- MnFe2ZnN [No. 123], +2% biaxial strain parallel to (110): PBEsol volume 10 Å³/atom
- CaCdO2 [No. 152]: PBEsol0+SOC lowest optical phonon at the zone centre (negative if imaginary) 49.55 cm⁻¹
- Sc3Ir2Ga [P4/mmm]: PBEsol (remark: doubtful) density of states within about 0.2 eV of the Fermi level 0.371 states/eV per atom
- Rb2NaInI4 [No. 10]: r2SCAN volume 44 Å³/atom
- Sc2AsPS8 [P1]: vdW-DF3-opt1 volume 22 Å³/atom
- ZrTi2Ru [No. 99]: r2SCAN resistivity from phonons at 300 K (in the basal plane) 59.44 μΩ cm, resistivity from phonons at 300 K (along c) 118.6 μΩ cm, electron-phonon coupling constant λ 1.346, electrons' mean free path at 300 K 1.629 nm
- BaHgSe2 [No. 38]: LDA mean electron effective mass 0.42 m_e
- B2 CoGa: r2SCAN volume 12 Å³/atom; vs expt.: volume 11.92 Å³/atom (diffraction)
- LiLaYC3O9F [No. 156]: LDA formation energy -2.7 eV/atom
- Ti3Mg2 [No. 166]: r2SCAN+D3(BJ) net magnetic moment 0.4 μB/atom
- Ta4W [R-3m]: r2SCAN lattice constant a 4.626 Å, lattice constant c 14.20 Å, density 17.18 g/cm³, mean distance to the nearest neighbour 2.790 Å
- Ca2InSn [No. 123]: HSE06 formation energy -0.6 eV/atom
- Zn2Cu [No. 129], -3.6% biaxial strain parallel to (001): MGGAC density of states within about 0.2 eV of the Fermi level 0.207 states/eV per atom
- hexagonal WC [P-6m2], +6.75% shear strain between [0001] and [11-20]: HSE06 (remark: without LO-TO splitting) highest zone-center phonon frequency 706 cm-1
- Y2Ir3Cu [R-3m]: MACE-MPA-0 (machine-learned potential) elastic constant C44 42.90 GPa, Poisson's ratio (Hill average) 0.353, longitudinal speed of sound in a polycrystal 4.324 km/s, transverse speed of sound in a polycrystal 2.061 km/s, elastic Debye temperature 264.1 K
- RbCu2VS4 [No. 40], under +4.5% shear between [100] and [010]: r2SCAN energy relative to the unstrained cell 0.786 meV/atom, shear stress 0.248 GPa
- PtZnAg2 [No. 99]: MACE-MPA-0 (machine-learned potential) volume 16 Å³/atom
- Li2InGaSe4 [No. 82], at 3 gigapascals: B3LYP calculated band gap 3.2 eV
- SrSb [No. 194]: r2SCAN volume 37 Å³/atom
- Ta2V2GeSi [No. 99]: SevenNet-0 (machine-learned potential) (remark: without LO-TO splitting) highest zone-center phonon frequency 383 cm-1
- K2SnHfSe4 [No. 10], under +3.38% shear between [100] and [010]: r2SCAN+SOC calculated smallest direct gap 0.344 eV
- BN [No. 187]: GFN1-xTB (tight binding) lowest optical phonon at the zone centre (negative if imaginary) 11.80 cm⁻¹
- Ti2Si [No. 140]: LDA density of states within about 0.4 eV of the Fermi level 0.662 states/eV per atom
- Cd2STe [P-4m2], +2.4% uniaxial strain along [100]: WC calculated band gap 0.4 eV